At the DFT (PBE) level, HfO2 (P42/nmc) (+2% biaxial strain in the (001) plane) shows a calculated bandgap energy of 4.32 eV. In experiments on unstrained HfO2 (monoclinic, P21/c), the band gap is 5.7 eV. According to DFT (r2SCAN), WTi3Si4 (tungsten titanium silicide) (Pmm2) (under 6 GPa) has a calculated bandgap energy of 0.00 eV. At the DFT (PBE) level, TaNbN2 (tantalum niobium nitride) (Ama2) (+1.6% biaxial strain parallel to (100)) shows a calculated bandgap energy of 0.00 eV. According to DFT (PBEsol), InGa3Al2Sb6 (indium gallium aluminum antimonide) (P3m1) has a calculated bandgap energy of 0.00 eV. At the DFT-LDA level, Pb2SnSe3 (lead tin selenide) (P-3m1) (under 2 GPa) shows a calculated bandgap energy of 0.00 eV. Measurements on Pb2SnSe3 (alloy, Fm-3m) find a band gap of 0.1 eV (film, doped, 2 K, infrared Landau-level magneto-spectroscopy). At the DFT (PBEsol) level, ZrPdNi2Si4 (zirconium palladium nickel silicide) (Pm) (+3% biaxial strain parallel to (001)) shows a calculated bandgap energy of 0.00 eV. At the HSE06@PBE level, LiGeTaO5 (C2/c) (under uniaxial strain of +1.2% in the [010] direction) shows a calculated bandgap energy of 5.79 eV. According to DFT (PBEsol), ZrTiO4 (zirconium titanium oxide) (Cmmm) (under uniaxial strain of +1.5% in the [001] direction) has a calculated bandgap energy of 2.06 eV. Experimentally, unstrained ZrTiO4 (alloy, Pbcn) has a band gap of 3.65 eV (diffuse reflectance at room temperature). At the DFT (PBEsol) level, TaGa2 (P6/mmm) shows a calculated bandgap energy of 0.00 eV. According to rev-vdW-DF2, WMoTe4 (tungsten molybdenum telluride) (P-3m1) (under biaxial strain of +1.5% in the (0001) plane, other dimensions fixed) has a calculated bandgap energy of 0.70 eV. According to r²SCAN+D3(BJ), 4H-SnS2 has a calculated bandgap energy of 1.37 eV. As measured, it has a band gap of 2.22 eV (4-layer polytype, optical absorption). According to DFT-LDA, WMo3N2 (tungsten molybdenum nitride) (C2/m) (-2% biaxial strain parallel to (010)) has a calculated bandgap energy of 0.00 eV. At the hybrid DFT (HSE06) level, trigonal Mg3As2 shows a calculated bandgap energy of 1.51 eV. When Mg3As2 (cubic, Ia-3) is measured, the band gap is 2.6 eV. According to PBEsol+D3(BJ), CsKPb2Cl6 (cesium potassium lead chloride) (P4/mmm) has a calculated bandgap energy of 1.70 eV. At the DFT (r2SCAN) level, HfTa3Cr2C6 (C2) (no spin) shows a calculated bandgap energy of 0.00 eV. At the GW (G₀W₀@PBE) level, CsZnF3 (cesium zinc fluoride) (Pm-3m) shows a calculated bandgap energy of 6.89 eV.